tetragonal CsPb2Br5, using the r2SCAN-rVV10 relaxed structure; PBE0; calculated E_gap 4.55 eV [measured: optical gap 3.4 eV (tetragonal layered, single crystal, UV-vis absorption)]